When C2 Ta2 Ti1 W1 [No. 156] is calculated with r2SCAN, the atomic volume is 13.2 Å^3/atom.
When Hg3 S1 Te2 [No. 5] is calculated with PBEsol, the atomic volume is 28.0 Å^3/atom.
When KAgH3 [I4/mmm] is calculated with PBEsol, the atomic volume is 12.7 Å^3/atom.
We ran N12 on Ga2 In3 P4 Sb1 [No. 160] (+1.6% biaxial strain in the (0001) plane) and found that its atomic volume is 25.1 Å^3/atom.
We ran LAK on LuTa2Ru3 [P4/mmm] and found that its atomic volume is 17.2 Å^3/atom.
When Ba3 In2 O6 [No. 139] (-1% biaxial strain in the (110) plane) is calculated with MACE-MPA-0 (machine-learned potential), the atomic volume is 17.9 Å^3/atom. In experiments on unstrained Ba3 In2 O6 (I4/mmm), the volume is 17.33 Å³/atom (diffraction).
We ran r2SCAN on Ca3GeN3 [R-3] and found that its atomic volume is 16.1 Å^3/atom.
When Br1 O1 Sc1 [No. 59] is calculated with r2SCAN+D3(BJ), the atomic volume is 20.2 Å^3/atom. Measurements on it find a volume of 20.36 Å³/atom (293 K, diffraction).